DFT results

crystal	space group	system	method	result	measured
InB3N4	P-43m	-	PET-OMAD-S (machine-learned potential)	G_H 156.6 GPa; Hill Young's modulus E_H 393.5 GPa; elastic tensor component C11 439.9 GPa; elastic tensor component C12 184.7 GPa; elastic tensor component C44 179.5 GPa; Poisson's ratio (Voigt–Reuss–Hill average) 0.257	-
B3 AlSb	-	uniaxial strain ε = +1.5% along [110]	PBE+D3	volume per atom 30 A^3/atom	unstrained AlSb (F-43m): volume 28.86 Å³/atom (diffraction)
tetragonal GeSi3	P-4m2	-	GW (G0W0@PBE)	calculated smallest valence-to-conduction band gap at the same k-point 1.139 eV	-
L12 Ag3Mg	Pm-3m	-	r²SCAN	volume per atom 17 A^3/atom	volume 17.34 Å³/atom (diffraction)